Calculated properties

formula; space group; system; lab value; theory; result
NbMoSe3Te; P3m1; -3% biaxial strain in the (0001) plane; -; r2SCAN meta-GGA; N(E) within ~0.2 eV of EF 0.562 states/eV per atom
orthorhombic HfTaWMo; Cmm2; -; -; DFT (PBEsol); "N(E) within ~0.2 eV of EF 0.986 states/eV per atom; Fermi-surface average of vF 4.423 10⁵ m/s; Voigt–Reuss–Hill shear modulus 67.48 GPa; aggregate Young's modulus Y (VRH) 182.9 GPa; direction-averaged ωp 6.838 eV; orientationally averaged ρλ figure of merit 6.632 10⁻¹⁶ Ω m²"
MgPtCu4; F-43m; -; -; TPSS; N(E) within ~0.2 eV of EF 0.356 states/eV per atom
orthorhombic Pd₂Si (dipalladium silicide); Immm; -; Pd2Si (P-62m): plasma energy = 2.8 eV (Drude fit to optical constants); r²SCAN+D3(BJ); "N(E) within ~0.2 eV of EF 0.302 states/eV per atom; Fermi-surface average of vF 9.088 10⁵ m/s; direction-averaged ωp 7.385 eV; Drude ħω_p (ab-plane component) 7.897 eV; Drude plasma energy ħω_p along the c axis 6.235 eV; orientationally averaged ρλ figure of merit 8.881 10⁻¹⁶ Ω m²"
cubic Ir₇Rh; Fm3̄m; -; -; r2SCAN meta-GGA; N(E) within ~0.2 eV of EF 0.933 states/eV per atom
trigonal LaScNi₂Ga₂; P3̄m1; -; -; HSE06 hybrid DFT; N(E) within ~0.2 eV of EF 0.577 states/eV per atom
Ag2CuIn; F-43m; -; -; HSEsol; "N(E) within ~0.2 eV of EF 0.224 states/eV per atom; Fermi-surface average of vF 15.63 10⁵ m/s"
orthorhombic Sn₃Si₆C; Imm2; +3% (001) biaxial strain; -; rev-vdW-DF2; "N(E) within ~0.2 eV of EF 0.168 states/eV per atom; E(ε) − E(0) 15.42 meV atom⁻¹; average in-plane stress (σxx + σyy)/2 (tensile > 0) 3.466 GPa"